Calculated properties

Compound & Symmetry & System & Functional & Remark & Result & experimental value \\
\hline
sylvite (ClK) & - & - & r2SCAN+rVV10 & - & static dielectric constant 4.4 & static permittivity = 4.64 (302.5 K, at 1 MHz) \\
Pb4FeSb6S14 & P21/c & - & B3LYP & it relaxed far from the starting structure; in its own antiferromagnetic order & net magnetic moment 0.00 μB per atom & - \\
β-GeS2 & P2_1/c, No. 14 & - & BLYP & it relaxed far from the starting structure & volume 60.7 Å³ per atom & volume = 25.78 Å³/atom (diffraction) \\
skutterudite LaRu4Sb12 & - & - & r2SCAN+rVV10 & - & lattice constant a 9.301 Å & a = 9.278 Å (filled skutterudite, high-pressure synthesis) \\
tetragonal Br5Pb2Rb & I4/mcm, No. 140 & at the r2SCAN+rVV10 geometry & DD-r2SCANH with spin-orbit coupling & - & calculated least direct gap 4.11 eV & optical gap = 3.51 eV (tetragonal layered, powder, optical absorption spectroscopy) \\
chalcopyrite CuGaSe2 & I-42d & - & DFT-PBE & - & lattice constant a 5.672 Å; lattice constant c 11.260 Å & a = 5.607, c = 10.99 Å \\
tetragonal CuLaOSe & P4/nmm, No. 129 & - & AM05 & - & volume 17.5 Å³ per atom & volume = 18.19 Å³/atom (diffraction) \\
monoclinic O49W18 & - & - & rVV10 & - & volume 13.7 Å³ per atom & volume = 13.16 Å³/atom (diffraction) \\